Simulation summary

* Ni2CuSn (I4/mmm), +1% biaxial strain in the (001) plane: WC density of states within about 0.2 eV of the Fermi energy 0.597 states/eV per atom, average Fermi velocity 5.070 10⁵ m/s
* CrF6Rb (R-3): GGA-PBEsol volume 15.4 Å^3/atom
* AsGa4Sb3 (I-42m): HSE06 hybrid DFT volume 27.3 Å^3/atom
* Al2Co3W (P4/mmm), -1.5% biaxial strain parallel to (001): EAM (force field) (remark: doubtful: it relaxed to a cell whose proportions differ from the given one's by over 8%) strain energy 0.924 meV/atom, ⟨σ_∥⟩ (tension positive) -0.731 GPa
* Br3Sb (P-1), at 3 GPa: r2SCAN+D3(BJ) (remark: without LO-TO splitting) top zone-centre optical mode 206 1/cm
* AlAsB2PSb (Cm): vdW-DF-cx (remark: doubtful: the gap is so narrow that the bands may be inverted) hole effective mass (harmonic mean over directions) 0.274 m₀
* GaLaRh (Amm2): r2SCAN meta-GGA electrical resistivity at 300 K 48.8 μΩ-cm
* α-As2Te3, -3% axial strain in the [001] direction: rVV10 (remark: without LO-TO splitting) top zone-centre optical mode 181 1/cm; vs measured: unstrained As2Te3 (alpha, monoclinic, C2/m): highest zone-centre phonon = 200 cm⁻¹ (powder, 300 K, Raman spectroscopy)
* RuO4 (C2/c): HSE06+D3 volume 16.4 Å^3/atom
* HfNi2Si2 (I4/mmm): SevenNet-0 (machine-learned potential) volume 13.6 Å^3/atom
* Ga2TeSe (P-6m2), -1.2% uniaxial strain along [11-20]: rVV10 calculated E_gap 0.00 eV; vs measured: GaTe0.5Se0.5 (alloy, monoclinic, C2/m): band gap = 1.8 eV (nanostructure, photoluminescence)
* AlGa2N4Sc (Amm2), +1.5% axial strain in the [100] direction: MACE-MPA-0 (machine-learned potential) strain energy 1.841 meV/atom, uniaxial tensile stress (negative in compression) 3.216 GPa
* Sc2SiTe (R3m), constrained to the Sc2GeTe lattice: MS0 calculated E_gap 0.00 eV
* AgAuSc (I4mm): PET-OMat-S (machine-learned potential) volume 18.8 Å^3/atom
* Ag2STe (Cmc2_1): AM05 density of states within about 0.2 eV of the Fermi energy 0.151 states/eV per atom
* Ta2W5 (I4/mmm): PET-MAD-S 1.6 (machine-learned potential) wavenumber of the lowest-lying optical phonon at the Brillouin zone centre (negative if imaginary) 70.06 1/cm
* GeLiNaSe4Zn (Pc): r2SCAN meta-GGA CBM effective mass 0.34 m₀
* CaS2Sr (R-3m): PBEsol+D3 hole effective mass (harmonic mean over directions) 0.465 m₀
* Au3Cu3InPd3Sn2 (P-1): HSE06 hybrid DFT volume 16.3 Å^3/atom
* C6VZr5 (P-3m1): PET-OMat-S (machine-learned potential) B_0 221 GPa
* HfNb3Ti2N6 (P3m1), on the lattice of HfNb3V2N6: GGA-PBEsol phonon contribution to the basal-plane electrical resistivity at room temperature 45.08 μΩ-cm, phonon-induced electrical resistivity in the c direction at room temperature 87.28 μΩ-cm, λ 0.430, electron MFP at room temperature 4.467 nm
* Rb4SSe (R-3m): r2SCAN-L CBM effective mass 0.35 m₀
* BeZn3SeTe3 (R3m): r2SCAN meta-GGA formation enthalpy -0.55 eV/atom
* CoNb3 (Fm-3m): HSE06 hybrid DFT wavenumber of the lowest-lying optical phonon at the Brillouin zone centre (negative if imaginary) 185.2 1/cm
* Mg3BN3 (P63/mmc): PET-OMat-S (machine-learned potential) volume 12.7 Å^3/atom; vs measured: volume = 12.46 Å³/atom (diffraction)
* AlGa5InP7 (R3m): PET-OMat-S (machine-learned potential) (remark: without LO-TO splitting) top zone-centre optical mode 444 1/cm
* MgCN2 (P63/mmc), +1.5% shear strain between [1-100] and [11-20]: GGA-PBEsol (remark: doubtful) lattice contribution to the c-axis thermal conductivity at room temperature 17.39 W/m·K
* BeSTe4Zn4 (I-4): PBEsol+D3(BJ) (remark: doubtful: it includes the strain energy of another functional's geometry) formation enthalpy -0.40 eV/atom
* Ca2O6PtTi (I4/m): HSE06 hybrid DFT ω_max(Γ) of the simulation cell 849.5 1/cm
* BrCl2NbO (C2/m), at 2 GPa: PET-OMat-S+D3(BJ) (machine-learned potential) volume 22.1 Å^3/atom
* ScRh2NiB (P4/mmm): MACE-MPA-0 (machine-learned potential) wavenumber of the lowest-lying optical phonon at the Brillouin zone centre (negative if imaginary) 100.9 1/cm
* Ca2Ni3P4 (P-4m2): GGA-PBEsol B_0 120 GPa